* In2AlGaSb3As (Amm2): PET-OMat-S+D3(BJ) (machine-learned potential) K0 50 GPa
* CuAu-I-type Ga2SbAs, biaxial ε∥ = -0.8%, (110) plane: MACE-MPA-0 (machine-learned potential) average volume per atom 26.5 Å3/atom
* Ag3Cu4Al3 (P3m1, No. 156): DFT (PBEsol) average volume per atom 14.2 Å3/atom
* WMo5Cr2N8 (Cm, No. 8): MACE-MPA-0 (machine-learned potential) (remark: doubtful) K0 411 GPa
* cubic Cs3Sb (Fm-3m): DFT (PBEsol) calculated Eg 0.53 eV; vs experiment: band gap 1.6 eV (DO3)
* ZnB4Sn (Pmmm), at 4 GPa: rev-vdW-DF2 average volume per atom 10.7 Å3/atom
* K2Au2GeSe4 (Fddd, No. 70): HSEsol calculated Eg 2.06 eV
* rock-salt mercury sulfide, at the lattice parameters of CdS: DFT (PBEsol) density of states N(E) averaged over approximately EF ± 0.2 eV 0.419 states/eV per atom, Fermi-surface average of vF 5.970 10⁵ m/s, G_VRH 25.81 GPa, Hill-averaged Young's modulus 71.39 GPa, C11 139.5 GPa, C12 82.62 GPa
* Ba8NBi4F (C2/m, No. 12), -0.5% [001] uniaxial strain: DFT (LDA) maximum first-shell Bi–neighbour separation r_max 3.836 Å, average transverse strain 0.105 %
* pyrite-type zinc diselenide: DFT (PBEsol) cell parameter a 6.243 Å, mass per unit volume 6.096 g/cc, mean distance to the closest neighbouring atom 2.460 Å, min. Zn–1NN distance 2.621 Å, maximum first-shell Zn–neighbour separation r_max 2.621 Å; vs experiment: a = 6.29 Å (pyrite, synthesized under high pressure)
* PtNiGeSi (Pm, No. 6), biaxial ε∥ = -1.5%, (010) plane: DFT (PBE) average volume per atom 14.4 Å3/atom
* Ir2AgCuAl12 (P3m1, No. 156), under 15 GPa: DFT (r2SCAN) calculated Eg 0.00 eV
* Nb3ReS4Se4 (P3m1, No. 156), biaxial ε∥ = +2%, (0001) plane: rev-vdW-DF2 calculated Eg 0.00 eV
* K2PdC2 (P-3m1, No. 164): DFT (PBEsol) calculated Eg 1.34 eV; vs experiment: optical gap 2.55 eV (at the absorption edge's inflection point, at an unstated temperature, by diffuse reflectance, on a powder)
* breithauptite (nickel antimonide) (P63/mmc, No. 194), biaxial ε∥ = +2%, (0001) plane: DFT (PBEsol) (remark: without LO-TO splitting) top zone-centre optical mode 274 cm⁻¹
* Cs2Ti4Cr2O13 (C2/m, No. 12): PBE+U calculated Eg sampled on the k-grid (possibly larger than the full-zone gap, set to 0 when less than 0.1 eV) 0.97 eV